Simulation summary

Crystal & Space group & Case & Theory & Remark & Result & experiment \\
\hline
6H-ZnS & P6_3mc & +2% biaxial strain in (10-10), no Poisson relaxation & vdW-DF & - & theoretical Eg^dir 1.773 eV & unstrained ZnS (6H, P63mc): band gap = 3.84 eV \\
LiSeAsS & Cm & +1% biaxial strain in (100), no Poisson relaxation & HSE06 & - & average nearest-neighbor distance 2.364 angstrom; minimum distance from S to its nearest neighbors 2.177 angstrom; d_max from S to its first coordination shell 2.177 angstrom & - \\
CrNi3Te4 & R3m & parallel spins & PBEsol & - & mean atomic volume 21.8 Å³ per atom & - \\
HfTaSnSe6 & Cm & at 4.5 GPa & r2SCAN-L & - & electronic density of states near the Fermi level (within about 0.2 eV) 0.230 states/eV per atom & - \\
Mg3Zn3S2Se4 & P3m1 & - & HSE06 & - & ΔEf -1.18 eV atom⁻¹ & - \\
Ni2Ag2Sn3 & Amm2 & - & LDA & - & ΔEf 0.05 eV atom⁻¹ & - \\
Pb3Be3S2Se4 & Cm & uniaxial [010] strain of +0.75% & GLLB-SC & doubtful & me* 1.12 m_0 & - \\
VFe3 & Pm-3n & - & MS-B86bl & doubtful & electronic density of states near the Fermi level (within about 0.2 eV) 0.634 states/eV per atom; spin polarization P close to the Fermi level 1.42 %; largest local magnetic moment (spin contribution) 2.339 μ_B & - \\
ordered In0.5Al0.5Te & R3m & - & r²SCAN & - & crystallographic density Dx 5.742 g/cm³; average nearest-neighbor distance 2.951 angstrom; cell parameter a 4.107 angstrom; unit cell dimension c 23.58 angstrom; shortest interatomic distance involving In 3.323 angstrom & - \\
MoRuCo & Amm2 & +0.5% biaxial strain in the (001) plane & PBEsol & - & electronic density of states near the Fermi level (within about 0.2 eV) 1.014 states/eV per atom; strain energy per atom 1.101 meV per atom; average in-plane stress (tensile positive) 2.670 GPa & - \\
RhAgRu6 & P2/m & - & r²SCAN & - & compression modulus 275 GPa & - \\
Co2Pd2Ni3 & Cm & +3% shear strain between [010] and [100] & HSE06 & - & electronic density of states near the Fermi level (within about 0.2 eV) 0.317 states/eV per atom; spin polarization P close to the Fermi level -34.03 %; largest local magnetic moment (spin contribution) 2.297 μ_B & - \\
C4HN5 & P2_1/c & under 6 GPa pressure & rVV10 & - & theoretical energy gap 3.53 eV & - \\
Nb2Ru3IrCo2 & Pmm2 & under 15 GPa pressure & r²SCAN & - & cell parameter a 3.734 angstrom; b-axis lattice constant 3.784 angstrom; unit cell dimension c 7.406 angstrom; crystallographic density Dx 12.68 g/cm³; average nearest-neighbor distance 2.593 angstrom; minimum distance from Ir to its nearest neighbors 2.618 angstrom & - \\
PtCu6 & R-3 & keeping the NiCu6 lattice & PBEsol+SOC & - & electronic density of states near the Fermi level (within about 0.2 eV) 0.303 states/eV per atom & - \\
MgAg3 & Pmmn & - & LAK & doubtful: it includes the strain energy of another functional's geometry & ΔEf 0.00 eV atom⁻¹ & - \\
Cu8Al3 & C2/m & - & LDA & - & theoretical energy gap 0.00 eV & - \\
RePt2SSe5 & P3m1 & - & rVV10 & - & crystallographic density Dx 8.639 g/cm³; average nearest-neighbor distance 2.541 angstrom; cell parameter a 3.714 angstrom; unit cell dimension c 16.14 angstrom; average Re-site bond length (6 nearest neighbors) 2.586 angstrom & - \\
C6H3Cl3 & C2/c & -2.4% biaxial strain in (001), no Poisson relaxation & r2SCAN+D3(BJ) & - & me* 3.24 m_0 & - \\
wurtzite CdS & P63mc & +1% biaxial strain in the (10-10) plane & Stillinger-Weber (force field) & - & mean atomic volume 25.2 Å³ per atom & unstrained CdS (P63mc): volume = 25.12 Å³/atom (diffraction) \\
NbW2AgAl5 & C2 & (100) biaxial strain, ε = +1% & MACE-MPA-0 (machine-learned potential) & - & strain energy per atom 1.058 meV per atom; average in-plane stress (tensile positive) 1.365 GPa & - \\
Ti2ScN & R-3m & - & r²SCAN & - & crystallographic density Dx 4.273 g/cm³; average nearest-neighbor distance 2.333 angstrom; cell parameter a 3.037 angstrom; unit cell dimension c 22.57 angstrom; average Sc-site bond length (12 nearest neighbors) 3.091 angstrom & - \\
Ba6Bi3N2 & I4/mmm & uniaxial [110] strain of +2% & PET-MAD-S 1.6 (machine-learned potential) & - & strain energy per atom 2.191 meV per atom; uniaxial stress σ (positive in tension) 0.919 GPa & - \\
In2Al2BP5 & Cm & +2.4% biaxial strain in the (010) plane & HSE06 & - & theoretical Eg^dir 1.584 eV; strain energy per atom 14.04 meV per atom; average in-plane stress (tensile positive) 4.556 GPa & - \\
ordered Hf0.5Ti0.5O2 & P-42_1m & (001) biaxial strain, ε = +0.8% & HSE06 & - & theoretical Eg^dir 4.073 eV & - \\
Hf4GaGeC2 & P-6m2 & - & HSE06 & - & electronic density of states near the Fermi level (within about 0.2 eV) 0.272 states/eV per atom & - \\
Ga2SiSe & I-42d & - & MACE-MPA-0+D3(BJ) (machine-learned potential) & - & compression modulus 62 GPa & - \\
α-PbO2-type GeO2 & - & - & GLLB-SC & - & theoretical energy gap 4.11 eV & GeO2 (rutile, P42/mnm): band gap = 4.68 eV (10 K, optical absorption) \\
HfTi2Cr2N5 & R3m & R3m atomic arrangement with 30% mixed pairs & HSEsol & not the ground state & magnetic moment per atom 0.44 Bohr magnetons per atom & - \\
SrHg2Ga2 & P4/nmm & +2% biaxial strain in the (110) plane & r²SCAN & - & mean atomic volume 24.4 Å³ per atom & - \\
Au6In & R-3 & - & WC & doubtful: it includes the strain energy of another functional's geometry & ΔEf -0.02 eV atom⁻¹ & - \\
VCoCd2 & P4/mmm & - & r²SCAN & - & optical reflectivity at a wavelength of 589 nm 59.16 %; optical constant n at 589 nm 3.709; k at 589 nm 3.762; optical constant n at 193 nm 1.109; k at 193 nm 2.085 & - \\